Relaxed structures from a DFT study of Bi on Sb's site in Sb2S3 (Pnma)

They can include metastable forms and reference structures, such as a clean host or a free molecule. Learned potentials proposed many of the starting structures, and made any amorphous part.

A periodic cell (BiS36Sb23), relaxed in r2SCAN+rVV10:
60
Lattice="0 0 -11.2231 0 -11.4668 0 -11.522 0 0" pbc="T T T"
Bi -0.011 -10.378 -11.178
Sb -9.608 -6.91 -10.489
Sb -5.757 -6.887 -10.452
Sb -1.906 -6.902 -10.482
S -9.641 -1.456 -10.177
S -1.924 -1.455 -10.175
S -5.783 -1.443 -10.168
S -9.579 -9.156 -9.451
S -5.763 -9.154 -9.473
S -1.95 -9.156 -9.457
Sb -0.015 -2.564 -8.892
Sb -7.696 -2.533 -8.897
Sb -3.859 -2.531 -8.894
S -7.683 -6.225 -8.718
S -3.834 -6.226 -8.716
S -0.002 -6.238 -8.726
S -7.695 -0.516 -7.385
S -3.845 -0.516 -7.383
S -0.01 -0.536 -7.387
Sb -11.506 -8.248 -7.194
Sb -7.663 -8.237 -7.191
Sb -3.831 -8.239 -7.182
S -9.599 -3.436 -6.615
S -5.761 -3.429 -6.63
S -1.921 -3.436 -6.614
S -9.589 -7.165 -5.919
S -1.899 -7.166 -5.913
S -5.742 -7.145 -5.911
Sb -9.61 -1.167 -5.627
Sb -5.771 -1.162 -5.633
Sb -1.927 -1.168 -5.627
Sb -11.514 -4.566 -4.855
Sb -7.674 -4.563 -4.86
Sb -3.832 -4.563 -4.861
S -7.695 -10.013 -4.589
S -3.873 -10.016 -4.583
S -0.024 -10.038 -4.558
S -7.682 -2.29 -3.884
S -3.847 -2.291 -3.882
S -0.003 -2.294 -3.878
Sb -9.619 -8.958 -3.287
Sb -1.942 -8.957 -3.288
Sb -5.781 -8.926 -3.317
S -9.59 -5.208 -3.11
S -5.754 -5.2 -3.107
S -1.917 -5.207 -3.11
S -9.546 -10.996 -1.799
S -1.99 -10.995 -1.799
S -5.768 -10.948 -1.784
Sb -9.585 -3.194 -1.584
Sb -5.745 -3.188 -1.581
Sb -1.904 -3.191 -1.586
S -7.685 -8.027 -1.009
S -3.847 -8.026 -1.011
S -0.001 -8.016 -1.016
S -11.501 -4.293 -0.321
S -7.661 -4.285 -0.317
S -3.818 -4.284 -0.319
Sb -7.672 -10.299 -0.037
Sb -3.866 -10.291 -0.03

A periodic cell (BiS36Sb23, charge +2), relaxed in r2SCAN+rVV10:
60
Lattice="0 0 -11.2231 0 -11.4668 0 -11.522 0 0" pbc="T T T"
Sb -3.75 -10.173 -11.052
Bi -11.225 -10.732 -10.733
Sb -5.792 -6.907 -10.557
Sb -1.988 -6.897 -10.423
Sb -9.602 -6.923 -10.247
S -9.657 -1.55 -10.219
S -5.772 -1.46 -10.202
S -1.898 -1.488 -10.234
S -1.942 -9.168 -9.37
S -5.738 -9.139 -9.431
S -9.519 -9.224 -9.313
Sb -0.034 -2.639 -8.87
Sb -3.847 -2.527 -8.91
Sb -7.628 -2.528 -8.831
S -7.788 -6.257 -8.69
S -3.818 -6.205 -8.724
S -11.507 -6.256 -8.609
S -0.007 -0.544 -7.473
S -7.713 -0.475 -7.416
S -3.845 -0.49 -7.439
Sb -3.935 -8.293 -7.311
Sb -11.426 -8.318 -7.158
Sb -7.675 -8.303 -7.037
S -9.602 -3.412 -6.665
S -5.779 -3.373 -6.723
S -1.923 -3.42 -6.69
S -1.921 -7.19 -5.976
S -5.766 -7.098 -5.974
S -9.59 -7.199 -5.831
Sb -9.613 -1.161 -5.653
Sb -1.951 -1.164 -5.687
Sb -5.773 -1.134 -5.66
Sb -11.499 -4.519 -4.913
Sb -7.671 -4.529 -4.883
Sb -3.839 -4.521 -4.867
S -3.904 -10.043 -4.634
S -0.083 -10.015 -4.57
S -7.747 -9.968 -4.515
S -3.861 -2.231 -3.953
S -0.005 -2.268 -3.919
S -7.684 -2.25 -3.925
Sb -2.026 -8.622 -3.787
Sb -5.795 -8.919 -3.286
Sb -9.722 -8.977 -3.155
S -9.587 -5.209 -3.178
S -5.748 -5.179 -3.152
S -1.937 -5.179 -3.177
S -5.671 -10.954 -1.802
S -9.53 -11.059 -1.714
S -1.611 -10.316 -1.56
Sb -9.596 -3.224 -1.621
Sb -5.758 -3.199 -1.561
Sb -1.893 -3.213 -1.568
S -0.454 -8.621 -1.163
S -7.65 -8.068 -0.987
S -3.874 -7.926 -0.882
S -11.509 -4.379 -0.386
S -7.673 -4.327 -0.355
S -3.813 -4.326 -0.333
Sb -7.518 -10.387 -0.134

A periodic cell (BiS36Sb23, charge -2), relaxed in r2SCAN+rVV10:
60
Lattice="0 0 -11.2231 0 -11.4668 0 -11.522 0 0" pbc="T T T"
Bi -0.031 -10.605 -11.118
Sb -9.682 -6.958 -10.573
Sb -1.863 -6.955 -10.576
Sb -5.761 -6.829 -10.393
S -5.749 -1.232 -10.381
S -9.78 -1.32 -10.32
S -1.834 -1.314 -10.223
S -9.589 -9.181 -9.466
S -1.958 -9.166 -9.461
S -5.772 -9.139 -9.514
Sb -7.256 -2.753 -9.087
Sb -0.017 -2.522 -9.1
Sb -4.253 -2.711 -9.012
S -11.52 -6.271 -8.762
S -7.674 -6.223 -8.716
S -3.859 -6.222 -8.714
S -3.978 -0.665 -7.352
S -7.554 -0.676 -7.344
S -11.494 -0.583 -7.342
Sb -11.508 -8.273 -7.227
Sb -7.663 -8.238 -7.196
Sb -3.829 -8.246 -7.198
S -9.539 -3.558 -6.51
S -1.946 -3.551 -6.542
S -5.742 -3.558 -6.266
S -1.893 -7.16 -5.952
S -9.595 -7.157 -5.948
S -5.742 -7.139 -5.909
Sb -9.552 -1.254 -5.677
Sb -1.911 -1.269 -5.675
Sb -5.763 -1.177 -5.582
Sb -11.498 -4.58 -4.763
Sb -7.698 -4.6 -4.724
Sb -3.81 -4.598 -4.73
S -7.713 -9.96 -4.585
S -3.871 -9.972 -4.595
S -0.027 -10.03 -4.572
S -0.001 -2.275 -3.869
S -7.726 -2.349 -3.696
S -3.759 -2.35 -3.691
Sb -9.649 -8.92 -3.268
Sb -5.788 -8.861 -3.345
Sb -1.926 -8.946 -3.285
S -5.736 -5.259 -2.972
S -9.641 -5.206 -2.953
S -1.842 -5.216 -2.953
S -9.565 -10.977 -1.835
S -1.993 -10.998 -1.836
S -5.769 -10.897 -1.829
Sb -5.725 -3.139 -1.659
Sb -9.618 -3.107 -1.487
Sb -1.883 -3.134 -1.514
S -7.703 -8.006 -1.069
S -3.833 -8.002 -1.051
S -0.01 -8.003 -0.998
S -7.623 -4.214 -0.263
S -3.833 -4.229 -0.268
S -11.498 -4.289 -0.186
Sb -7.693 -10.263 -0.077
Sb -3.881 -10.264 -0.07

A periodic cell (BiS36Sb23, charge +1, atomic moments summing to 0.5 μB), relaxed in r2SCAN+rVV10:
60
Lattice="0 0 -11.2231 0 -11.4668 0 -11.522 0 0" pbc="T T T"
Sb -3.657 -10.205 -11.092
Bi -11.223 -10.7 -10.832
Sb -5.848 -6.968 -10.611
Sb -1.944 -6.885 -10.353
Sb -9.713 -6.938 -10.183
S -9.646 -1.554 -10.202
S -5.761 -1.501 -10.196
S -1.897 -1.508 -10.198
S -9.521 -9.264 -9.352
S -1.908 -9.211 -9.407
S -5.72 -9.123 -9.355
Sb -3.858 -2.564 -8.883
Sb -0.008 -2.649 -8.855
Sb -7.619 -2.549 -8.801
S -7.848 -6.261 -8.702
S -3.733 -6.188 -8.704
S -0.016 -6.305 -8.546
S -0.004 -0.548 -7.457
Sb -3.946 -8.301 -7.382
S -7.707 -0.465 -7.439
S -3.844 -0.506 -7.449
Sb -7.69 -8.3 -7.062
Sb -11.405 -8.458 -6.921
S -5.786 -3.383 -6.724
S -9.592 -3.405 -6.645
S -1.912 -3.402 -6.649
S -1.887 -7.168 -5.951
S -5.763 -7.104 -6.035
S -9.581 -7.174 -5.792
Sb -9.653 -1.101 -5.658
Sb -5.801 -1.136 -5.678
Sb -1.974 -1.136 -5.659
Sb -11.482 -4.478 -4.922
Sb -3.807 -4.562 -4.791
Sb -7.675 -4.531 -4.836
S -11.445 -10.05 -4.675
S -3.955 -10.028 -4.686
S -7.746 -9.983 -4.597
S -7.651 -2.251 -3.902
S -11.519 -2.223 -3.919
S -3.865 -2.235 -3.947
Sb -2.403 -8.295 -3.773
Sb -5.811 -8.948 -3.377
Sb -9.749 -8.997 -3.265
S -9.582 -5.174 -3.15
S -5.73 -5.191 -3.108
S -1.904 -5.13 -3.134
S -5.68 -10.964 -1.849
S -9.473 -11.058 -1.743
S -1.656 -10.399 -1.664
Sb -9.57 -3.187 -1.591
Sb -5.743 -3.18 -1.544
Sb -1.885 -3.148 -1.498
S -0.491 -8.704 -1.316
S -7.615 -8.071 -0.958
S -3.876 -7.951 -0.855
S -11.498 -4.334 -0.376
S -7.654 -4.317 -0.35
S -3.777 -4.313 -0.32
Sb -7.499 -10.416 -0.171

A periodic cell (BiS36Sb23), relaxed in r2SCAN+rVV10 with forces of up to 0.13 eV/Å left:
60
Lattice="0 0 -11.2231 0 -11.4668 0 -11.522 0 0" pbc="T T T"
Sb -9.614 -6.89 -10.458
Sb -5.757 -6.908 -10.479
Sb -1.905 -6.886 -10.464
S -9.621 -1.435 -10.177
S -5.786 -1.444 -10.172
S -1.95 -1.434 -10.179
S -9.615 -9.163 -9.473
S -5.765 -9.179 -9.51
S -1.912 -9.166 -9.488
Sb -7.703 -2.542 -8.907
Sb -3.858 -2.54 -8.907
Sb -0.018 -2.526 -8.922
S -7.674 -6.243 -8.72
S -3.844 -6.243 -8.723
S -0.008 -6.224 -8.738
S -7.692 -0.529 -7.381
S -3.851 -0.529 -7.381
S -0.013 -0.514 -7.379
Bi -11.509 -8.381 -7.19
Sb -7.652 -8.251 -7.178
Sb -3.852 -8.248 -7.167
S -9.605 -3.44 -6.614
S -5.761 -3.443 -6.612
S -1.92 -3.44 -6.612
S -9.516 -7.179 -5.89
S -5.744 -7.153 -5.904
S -1.978 -7.178 -5.883
Sb -9.605 -1.176 -5.625
Sb -5.771 -1.172 -5.63
Sb -1.935 -1.173 -5.626
Sb -11.519 -4.568 -4.854
Sb -7.681 -4.564 -4.858
Sb -3.835 -4.565 -4.858
S -7.693 -10.041 -4.564
S -3.874 -10.043 -4.558
S -0.026 -10.024 -4.572
S -7.688 -2.29 -3.877
S -3.846 -2.292 -3.873
S -0.005 -2.297 -3.878
Sb -9.604 -8.931 -3.302
Sb -5.783 -8.944 -3.292
Sb -1.956 -8.922 -3.311
S -9.599 -5.204 -3.102
S -5.758 -5.206 -3.103
S -1.912 -5.202 -3.103
S -9.609 -10.961 -1.79
S -5.769 -10.97 -1.773
S -1.925 -10.954 -1.787
Sb -9.586 -3.187 -1.583
Sb -5.748 -3.196 -1.579
Sb -1.907 -3.183 -1.584
S -7.694 -8.04 -1.022
S -3.841 -8.037 -1.024
S 0 -8.022 -1.021
S -11.503 -4.274 -0.311
S -7.666 -4.289 -0.316
S -3.818 -4.287 -0.318
Sb -7.678 -10.306 -0.04
Sb -3.85 -10.298 -0.032
Sb -0.012 -10.293 -0.046

A periodic cell (BiS36Sb23, charge +2), relaxed in r2SCAN+rVV10 with forces of up to 0.14 eV/Å left:
60
Lattice="0 0 -11.2231 0 -11.4668 0 -11.522 0 0" pbc="T T T"
Sb -9.469 -7.051 -10.511
Sb -5.779 -6.854 -10.466
Sb -1.993 -6.931 -10.452
S -9.603 -1.417 -10.187
S -5.791 -1.422 -10.184
S -1.944 -1.398 -10.194
S -5.698 -9.163 -9.485
S -1.918 -9.205 -9.469
S -9.628 -9.26 -9.44
Sb -7.693 -2.52 -8.885
Sb -3.848 -2.47 -8.881
Sb -0.023 -2.473 -8.919
S -3.914 -6.229 -8.783
S -7.644 -6.314 -8.732
S -0.629 -6.237 -8.097
Sb -3.893 -8.345 -7.442
S -7.689 -0.518 -7.358
S -3.859 -0.465 -7.354
S -0.004 -0.476 -7.34
Sb -7.606 -8.369 -7.162
Bi -11.377 -8.751 -7.128
S -9.605 -3.42 -6.622
S -5.757 -3.416 -6.616
S -1.92 -3.363 -6.616
S -1.71 -6.921 -6.447
S -5.709 -7.212 -5.984
S -9.494 -7.287 -5.942
Sb -9.583 -1.19 -5.573
Sb -5.787 -1.157 -5.608
Sb -1.956 -1.144 -5.565
Sb -7.678 -4.543 -4.876
Sb -3.842 -4.512 -4.869
Sb -11.502 -4.517 -4.844
S -7.646 -10.051 -4.593
S -3.807 -9.887 -4.568
S -11.515 -9.99 -4.534
S -7.687 -2.288 -3.866
S -3.841 -2.273 -3.844
S -0.005 -2.268 -3.841
Sb -5.752 -8.814 -3.467
Sb -9.569 -8.881 -3.362
Sb -1.922 -8.857 -3.088
S -9.6 -5.219 -3.12
S -5.752 -5.198 -3.138
S -1.907 -5.237 -3.132
S -9.566 -10.968 -1.821
S -1.921 -10.963 -1.803
S -5.782 -10.836 -1.791
Sb -1.896 -3.259 -1.558
Sb -5.755 -3.226 -1.559
Sb -9.605 -3.24 -1.543
S -11.506 -8.088 -1.057
S -3.766 -8.029 -1.012
S -7.782 -7.994 -0.898
S -11.506 -4.339 -0.257
S -7.669 -4.345 -0.289
S -3.829 -4.326 -0.299
Sb -11.506 -10.356 -0.067
Sb -7.694 -10.412 -0.104
Sb -3.873 -10.322 -0.004

A periodic cell (BiS36Sb23, charge -2), relaxed in r2SCAN+rVV10:
60
Lattice="0 0 -11.2231 0 -11.4668 0 -11.522 0 0" pbc="T T T"
Sb -7.673 -10.281 -11.206
Sb -5.758 -6.953 -10.479
Sb -9.627 -6.747 -10.464
Sb -1.903 -6.939 -10.427
S -9.632 -1.426 -10.302
S -5.762 -1.507 -10.208
S -1.969 -1.52 -10.229
S -9.596 -9.18 -9.485
S -5.76 -9.227 -9.51
S -1.902 -9.211 -9.434
Sb -11.469 -2.672 -9.065
Sb -7.717 -2.604 -8.949
Sb -3.879 -2.607 -8.803
S -11.512 -6.279 -8.693
S -7.652 -6.256 -8.697
S -3.846 -6.321 -8.689
S -11.483 -0.534 -7.516
S -7.762 -0.514 -7.535
S -3.855 -0.48 -7.512
Bi -11.462 -8.51 -7.239
Sb -7.642 -8.278 -7.173
Sb -3.833 -8.329 -7.142
S -5.841 -3.382 -6.819
S -1.884 -3.409 -6.773
S -9.58 -3.468 -6.615
S -1.94 -7.268 -5.911
S -9.506 -7.224 -5.899
S -5.73 -7.199 -5.89
Sb -1.897 -1.157 -5.758
Sb -9.627 -1.169 -5.721
Sb -5.785 -1.149 -5.748
Sb -3.834 -4.569 -4.868
Sb -7.719 -4.478 -4.788
Sb -0.07 -4.504 -4.79
S -3.868 -10.065 -4.552
S -0.011 -10.04 -4.557
S -7.689 -10.052 -4.531
S -3.879 -2.186 -4.195
S -0.053 -2.187 -3.987
S -7.638 -2.193 -3.932
Sb -9.602 -8.907 -3.293
Sb -5.774 -8.931 -3.291
Sb -1.95 -8.922 -3.319
S -9.639 -5.171 -3.124
S -5.628 -5.089 -3.103
S -2.029 -5.057 -3.139
S -5.746 -10.978 -1.774
S -1.904 -10.959 -1.793
S -9.601 -10.937 -1.775
Sb -9.553 -3.218 -1.362
Sb -5.385 -3.035 -1.446
Sb -2.334 -2.897 -1.337
S -3.814 -8.076 -0.997
S -11.51 -8.006 -1.02
S -7.665 -8.047 -1.035
S -7.695 -4.383 -0.273
Sb -3.831 -10.379 -0.079
S -3.834 -4.488 -0.112
S -11.291 -4.401 -0.094
Sb -11.447 -10.268 -0.004

A periodic cell (BiS36Sb23, charge +2), relaxed in r2SCAN+rVV10 with forces of up to 0.17 eV/Å left:
60
Lattice="0 0 -11.2231 0 -11.4668 0 -11.522 0 0" pbc="T T T"
S -11.519 -4.358 -11.036
Sb -9.525 -6.92 -10.71
Sb -2.032 -6.904 -10.706
Sb -5.781 -6.846 -10.462
S -5.798 -1.398 -10.2
S -9.583 -1.333 -10.108
S -1.975 -1.323 -10.103
S -5.79 -9.152 -9.587
S -9.681 -9.093 -9.554
S -1.891 -9.077 -9.541
S -0.04 -5.632 -9.382
Sb -3.861 -2.503 -8.953
Sb -7.708 -2.516 -8.946
Sb -0.019 -2.434 -8.902
S -7.686 -6.217 -8.822
S -3.881 -6.208 -8.829
Sb -3.844 -8.212 -7.265
S -7.643 -0.518 -7.345
S -3.916 -0.511 -7.348
S -0.017 -0.447 -7.266
Sb -7.684 -8.215 -7.248
Bi -0.002 -8.704 -6.918
S -9.573 -3.432 -6.573
S -1.966 -3.437 -6.577
S -5.77 -3.455 -6.377
S -9.62 -7.105 -6.091
S -1.898 -7.085 -6.135
S -5.763 -7.114 -5.984
Sb -5.775 -1.07 -5.727
Sb -9.644 -1.188 -5.546
Sb -1.904 -1.197 -5.545
Sb -0.002 -4.578 -4.948
Sb -7.674 -4.614 -4.766
Sb -3.852 -4.617 -4.769
S -7.718 -9.99 -4.634
S -3.892 -9.984 -4.629
S -0.052 -10.038 -4.557
S -0.013 -2.302 -3.911
S -7.865 -2.388 -3.607
S -3.682 -2.393 -3.615
Sb -5.804 -8.913 -3.4
Sb -9.568 -8.915 -3.245
Sb -2.041 -8.914 -3.232
S -9.689 -5.325 -3.066
S -1.836 -5.322 -3.068
S -5.761 -5.204 -3.043
S -9.64 -10.969 -1.821
S -1.959 -10.965 -1.822
S -5.797 -10.943 -1.824
Sb -9.499 -3.281 -1.709
Sb -2.018 -3.271 -1.714
Sb -5.755 -3.105 -1.577
S -7.732 -8.068 -1.151
S -3.873 -8.072 -1.146
S -0.029 -8.045 -1.138
S -7.648 -4.217 -0.314
S -3.86 -4.213 -0.311
Sb -7.71 -10.315 -0.082
Sb -3.922 -10.313 -0.08
Sb -0.047 -10.259 -0.02

A periodic cell (BiS36Sb23, charge +2), relaxed in r2SCAN+rVV10:
60
Lattice="0 0 -11.2231 0 -11.4668 0 -11.522 0 0" pbc="T T T"
Sb -3.87 -10.284 -11.133
Sb -9.091 -6.494 -10.826
Sb -1.731 -7.024 -10.681
Sb -5.482 -6.805 -10.398
S -1.981 -1.403 -10.173
S -9.664 -1.372 -10.118
S -5.839 -1.408 -10.147
S -1.917 -9.257 -9.595
S -5.697 -9.112 -9.511
S -10.009 -8.549 -9.378
Sb -0.052 -2.517 -8.952
S -11.167 -6.863 -8.939
Sb -7.741 -2.506 -8.85
Sb -3.914 -2.52 -8.919
S -7.566 -6.164 -8.78
S -3.699 -6.237 -8.695
Sb -7.736 -8.255 -7.257
S -7.725 -0.514 -7.317
S -3.874 -0.536 -7.343
S -0.07 -0.544 -7.314
Sb -3.855 -8.263 -7.212
Bi -0.077 -8.687 -6.792
S -9.639 -3.465 -6.583
S -5.788 -3.468 -6.588
S -1.971 -3.483 -6.552
S -5.79 -7.188 -5.978
S -9.579 -7.206 -5.9
S -1.986 -7.177 -5.867
Sb -9.616 -1.226 -5.559
Sb -5.802 -1.2 -5.607
Sb -1.969 -1.209 -5.623
Sb -7.713 -4.567 -4.853
Sb -3.859 -4.587 -4.835
Sb -0.039 -4.58 -4.82
S -7.689 -10.015 -4.65
S -3.882 -10.098 -4.499
S -0.015 -10.083 -4.444
S -7.716 -2.311 -3.842
S -3.919 -2.35 -3.773
S -0.03 -2.323 -3.813
Sb -5.769 -8.892 -3.444
Sb -9.533 -8.885 -3.334
Sb -1.997 -8.905 -3.182
S -5.806 -5.253 -3.087
S -9.622 -5.199 -3.058
S -1.937 -5.23 -3.066
S -9.543 -10.936 -1.852
S -1.92 -10.998 -1.768
S -5.874 -10.902 -1.77
Sb -5.702 -3.212 -1.661
Sb -9.648 -3.153 -1.598
Sb -1.922 -3.189 -1.577
S -0.011 -8.056 -1.139
S -7.595 -7.919 -1.121
S -3.796 -8.05 -1.04
S -3.84 -4.277 -0.3
S -0.01 -4.262 -0.267
S -7.721 -4.242 -0.266
Sb -7.676 -10.23 -0.189
Sb -0.069 -10.322 -0.106

A periodic cell (BiS72Sb47, charge -2), relaxed in r2SCAN+rVV10:
120
Lattice="0 11.4668 -11.2231 0 -11.4668 -11.2231 -11.522 0 -11.2231" pbc="T T T"
S -11.432 -0.435 -29.949
Bi -11.495 2.978 -29.643
Sb -9.634 -1.156 -28.136
S -11.501 1.444 -27.009
S -7.63 1.433 -26.992
S -7.714 -2.276 -26.368
Sb -9.575 2.575 -25.764
S -9.718 -5.169 -25.57
S -9.592 0.533 -24.255
S -5.742 0.545 -24.227
Sb -5.779 -3.205 -24.091
Sb -9.658 -3.182 -23.877
S -7.678 3.447 -23.452
S -7.677 -4.317 -22.805
S -11.347 -4.371 -22.591
Sb -3.886 1.127 -22.495
Sb -11.487 1.166 -22.524
S -7.941 7.067 -22.522
Sb -7.71 1.185 -22.43
Sb -9.708 -6.82 -21.651
Sb -5.748 4.529 -21.664
Sb -9.544 4.602 -21.727
S -5.807 -1.462 -21.468
S -9.684 -1.429 -21.486
S -1.891 -1.445 -21.468
S -9.542 10.051 -21.471
S -9.614 -9.153 -20.66
S -5.802 2.249 -20.708
S -9.621 2.259 -20.748
S -1.926 2.278 -20.618
Sb -11.497 -2.667 -20.302
Sb -7.733 8.818 -20.25
Sb -3.846 -2.51 -20.158
Sb -7.669 -2.542 -20.124
S -3.848 -6.252 -19.989
S -7.643 -6.23 -19.929
S -7.723 5.163 -19.923
S -3.897 5.151 -19.857
S -3.855 -0.422 -18.778
S -7.799 -0.46 -18.748
S -7.649 10.922 -18.662
Sb -7.629 -8.257 -18.419
Sb -7.748 3.144 -18.395
Sb -3.902 3.125 -18.328
S -5.823 -3.321 -18.069
S -1.872 -3.31 -18.068
S -9.59 -3.456 -17.877
S -9.63 8.042 -17.875
S -5.754 7.997 -17.856
S -1.926 -7.185 -17.183
S -9.653 4.281 -17.167
S -9.503 -7.215 -17.127
S -5.706 -7.175 -17.145
S -2.007 4.211 -17.116
S -5.851 4.254 -17.126
Sb -5.764 -1.097 -16.992
Sb -1.961 -1.098 -16.973
Sb -9.593 -1.17 -16.943
Sb -5.842 10.283 -16.902
Sb -11.451 -4.571 -16.086
Sb -3.859 -4.566 -16.082
Sb -7.784 6.913 -16.072
Sb -3.851 6.889 -16.104
Sb -7.623 -4.482 -16.018
Sb -0.109 -4.478 -16.022
S -3.827 -10.034 -15.794
S -7.761 1.437 -15.766
S -3.898 1.43 -15.772
S -3.854 -2.156 -15.435
S -11.51 -2.296 -15.159
S -7.62 -2.164 -15.209
S -0.086 -2.166 -15.194
S -3.853 9.118 -15.081
Sb -5.732 -8.901 -14.554
Sb -1.937 -8.914 -14.55
Sb -5.825 2.545 -14.499
Sb -9.656 2.551 -14.519
Sb -1.954 2.555 -14.534
S -5.825 6.226 -14.361
S -1.881 6.226 -14.364
S -9.514 -5.167 -14.341
S -5.633 -5.03 -14.342
S -2.065 -5.046 -14.349
S -1.921 -10.907 -12.984
S -9.655 0.547 -12.979
S -5.801 0.49 -13.007
S -1.933 0.487 -13.048
Sb -1.944 8.262 -12.876
Sb -9.58 -3.192 -12.63
Sb -5.356 -2.901 -12.553
Sb -2.377 -2.904 -12.547
S -7.709 3.428 -12.26
S -3.854 3.408 -12.308
S -0.02 3.426 -12.308
S -3.836 -8.029 -12.155
S -0.033 -7.984 -12.149
S -3.853 7.168 -11.615
S -0.042 7.158 -11.567
S -3.869 -4.484 -11.33
Sb -7.697 1.175 -11.255
Sb -3.829 1.152 -11.304
Sb -0.012 -10.27 -11.193
Sb -5.812 4.564 -10.495
Sb -1.907 4.554 -10.52
Sb -1.945 -6.916 -10.374
S -5.714 -1.507 -10.183
S -2.002 -1.509 -10.196
S -5.76 2.293 -9.536
S -1.928 2.293 -9.533
Sb -0.028 8.954 -8.91
S -0.033 5.218 -8.752
S -0.004 -6.255 -8.662
Sb -3.859 -2.605 -8.739
S -0.063 -0.578 -7.451
S -3.85 -0.519 -7.401
Sb -0.027 3.194 -7.252
Sb -3.829 3.204 -7.243
S -1.946 -3.489 -6.634
Sb -1.854 -1.206 -5.677
S -0.044 1.429 -4.571

A periodic cell (BiS72Sb47), relaxed in r2SCAN+rVV10:
120
Lattice="0 11.4668 -11.2231 0 -11.4668 -11.2231 -11.522 0 -11.2231" pbc="T T T"
Sb -9.591 -1.166 -28.065
S -7.663 1.439 -26.99
S -7.68 -2.281 -26.313
Sb -9.586 2.557 -25.743
S -9.604 -5.203 -25.549
S -9.605 6.26 -25.548
S -9.609 0.522 -24.231
S -5.757 0.515 -24.214
Sb -9.603 -3.182 -24.027
Sb -5.761 -3.186 -24.022
S -7.687 3.44 -23.467
S -7.684 -4.279 -22.759
S -7.683 7.187 -22.762
Sb -7.693 1.18 -22.467
Sb -3.859 1.173 -22.475
Sb -9.618 -6.876 -21.661
Sb -9.601 4.567 -21.701
Sb -5.752 4.565 -21.697
S -9.603 -1.434 -21.393
S -5.762 -1.435 -21.389
S -1.927 -1.428 -21.394
S -9.597 10.039 -21.393
S -9.612 -9.155 -20.681
S -9.606 2.301 -20.714
S -5.776 2.294 -20.723
S -1.914 2.306 -20.681
Sb -7.683 -2.534 -20.127
Sb -3.841 -2.53 -20.12
Sb -7.681 8.937 -20.121
S -7.668 -6.245 -19.929
S -3.839 -6.246 -19.947
S -7.683 5.221 -19.947
S -3.854 5.221 -19.932
S -7.686 -0.515 -18.603
S -3.843 -0.507 -18.603
S -0.002 -0.501 -18.596
S -7.679 10.959 -18.602
Sb -7.64 -8.254 -18.383
Bi -0.004 3.052 -18.415
Sb -7.694 3.208 -18.42
Sb -3.877 3.211 -18.385
S -9.604 -3.439 -17.838
S -5.762 -3.431 -17.839
S -1.918 -3.425 -17.84
S -9.607 8.043 -17.841
S -5.762 8.036 -17.839
S -1.914 -7.165 -17.151
S -9.609 4.302 -17.153
S -9.525 -7.187 -17.118
S -5.724 -7.156 -17.133
S -5.796 4.311 -17.136
S -2.003 4.281 -17.113
Sb -9.607 -1.172 -16.853
Sb -5.765 -1.165 -16.855
Sb -5.758 10.302 -16.855
Sb -1.935 -1.168 -16.842
Sb -7.685 -4.556 -16.077
Sb -3.84 -4.546 -16.075
Sb -0.002 -4.547 -16.075
Sb -7.685 6.919 -16.076
Sb -3.839 6.914 -16.076
S -3.833 -10.019 -15.778
S -7.69 1.446 -15.779
S -3.863 1.44 -15.768
S -0.004 1.45 -15.784
S -7.682 -2.288 -15.09
S -3.844 -2.28 -15.089
S -0.001 -2.281 -15.09
S -3.842 9.181 -15.088
Sb -5.748 -8.923 -14.504
Sb -1.919 -8.922 -14.509
Sb -9.606 2.545 -14.511
Sb -5.779 2.544 -14.504
Sb -1.943 2.56 -14.522
S -5.756 -5.203 -14.323
S -1.921 -5.204 -14.325
S -5.768 6.264 -14.324
S -1.922 6.259 -14.322
S -1.921 -10.945 -12.994
S -9.605 0.526 -12.99
S -5.766 0.513 -12.992
S -1.921 0.523 -13.009
Sb -9.603 -3.184 -12.807
Sb -5.76 -3.186 -12.798
Sb -1.923 -3.181 -12.805
Sb -1.921 8.284 -12.806
S -3.836 -8.027 -12.224
S 0 -8.014 -12.217
S -7.689 3.44 -12.222
S -3.838 3.443 -12.242
S 0 3.451 -12.241
S -3.838 -4.281 -11.535
S -0.003 -4.273 -11.541
S -3.839 7.187 -11.537
S -0.001 7.193 -11.53
Sb -7.664 1.173 -11.252
Sb -0.006 1.182 -11.265
Sb -0.008 -10.283 -11.247
Sb -3.834 1.182 -11.243
Sb -5.769 4.564 -10.473
Sb -1.919 4.566 -10.477
Sb -1.9 -6.884 -10.435
S -5.761 -1.435 -10.166
S -1.922 -1.435 -10.171
S -5.748 2.295 -9.496
S -1.919 2.301 -9.491
Sb -3.839 -2.535 -8.903
Sb -0.001 -2.533 -8.906
Sb -0.001 8.95 -8.918
S -0.001 -6.226 -8.714
S 0 5.222 -8.724
S -3.836 -0.513 -7.381
S -0.001 -0.513 -7.381
Sb -3.826 3.207 -7.196
Sb 0.001 3.205 -7.199
S -1.922 -3.437 -6.615
Sb -1.919 -1.17 -5.629
Sb -0.003 -4.563 -4.86
S -0.001 1.45 -4.556
S -0.001 -2.298 -3.871
